Calculated properties

* TaSnS4 (space group P2/m): DFT (LDA) density of states N(E) averaged over approximately EF ± 0.2 eV 0.390 states/eV per atom
* NbGeSb (space group P4/nmm), (100) surface, 5.5 Å film: PET-OMat-S (machine-learned potential) surface energy γ 1.41 J m⁻²
* Ti2TaWN2 (space group P4mm), neutral N vacancy (next to 4 Ta, 1 Ti and 1 W), 24-atom cell, from the pure elements: PET-OMAD-S (machine-learned potential) E_f 2.54 eV
* wurtzite SiC, (10-10) surface, 5.3 Å film, hydrogen-capped: DFT (r2SCAN) ionization energy 5.26 eV
* GaAlP2 (space group Pmn21), (100) surface, 5.8 Å film: DFT (PBEsol) surface energy γ 0.90 J m⁻²
* Co (space group Fm-3m): DFT (PBE) density of states N(E) averaged over approximately EF ± 0.4 eV 1.138 states/eV per atom, spin polarization P close to the Fermi level -69.82 %, largest atomic spin magnetic moment 1.670 μB [experimental value: Co (cubic close-packed (fcc), nanocrystalline, Fm-3m): ordered moment = 1.8 μB (film, 21.6 nm, for Co, 300 K, SQUID magnetometry)]
* Pt3Ni3Sb2 (space group P-4m2), neutral antimony-site vacancy (next to 4 Ni and 8 Pt), 32-atom cell, from the pure elements: DFT (PBEsol) E_f 0.60 eV
* KRbHfCl6 (space group F-43m): hybrid DFT (HSE06) theoretical energy band gap 5.45 eV
* ZrTiGe2Si2 (space group C2), (100) surface, 6.5 Å film: DFT (PBEsol) density of states N(E) averaged over approximately EF ± 0.2 eV 0.570 states/eV per atom
* InP, (110) surface, 6.2 Å film: DFT (PBE) ionization energy 5.22 eV [experimental value: ionisation energy = 5.77 eV (single crystal, (110) face, 1x1 surface)]
* SnBiSbTe4 (space group R3m), sheet, 1 layer: r2SCAN+rVV10 (remark: doubtful) E_vac − E_CBM 4.31 eV
* L12-ordered Fe3Pd, (111) surface, 4.2 Å film: SevenNet-l3i5 (machine-learned potential) surface energy γ 1.48 J m⁻²